First-principles data

According to r2SCAN, Gd3Co4Ge4 in I-43m has a cell volume per atom of 17 Å3/atom.
In experiments on CrPO4 (Imma), the volume is 11.74 Å³/atom (diffraction). At the r2SCAN+U+rVV10 level, beta-CrPO₄ shows a cell volume per atom of 10 Å3/atom.
According to r2SCAN, Hf12Sn3TcO32 in C2 has a cell volume per atom of 12 Å3/atom.
According to HSEsol, Tl₂₄Zn₇SnCl₄₀ in Cm (nonmagnetic calculation) has a cell volume per atom of 28 Å3/atom.
According to r2SCAN, antiperovskite Nd₃AlC has a cell volume per atom of 27 Å3/atom.
According to r2SCAN, Y₂NpRu₃ in P6₃/mmc has a cell volume per atom of 19 Å3/atom.
According to r2SCAN, LiMg6InO8 in Fm-3m has a cell volume per atom of 10 Å3/atom.
According to r2SCAN, LaPd₂P₂ in I4/mmm has a cell volume per atom of 18 Å3/atom.
According to r2SCAN, Ca₄CdO₅ in I4/m has a cell volume per atom of 14 Å3/atom.
At the r2SCAN+rVV10 level, Ta₄BeAl in I422 shows a cell volume per atom of 16 Å3/atom.
According to r2SCANh, PbMg₈Hg₇Zn₁₆S₃₂ in P-42m has a cell volume per atom of 22 Å3/atom.
According to r2SCAN, MgAg₈Cd₃In₄ in Pm-3m has a cell volume per atom of 19 Å3/atom.
At the r2SCAN+rVV10 level, ZnInON in P3m1 shows a cell volume per atom of 14 Å3/atom.
At the r2SCAN+rVV10 level, InAl₂As₃ in Cc shows a cell volume per atom of 24 Å3/atom.
At the r2SCAN+rVV10 level, SrGdBi in P4/nmm shows a cell volume per atom of 34 Å3/atom.
At the r2SCAN+rVV10 level, La₅Te₄I in I4/m shows a cell volume per atom of 34 Å3/atom.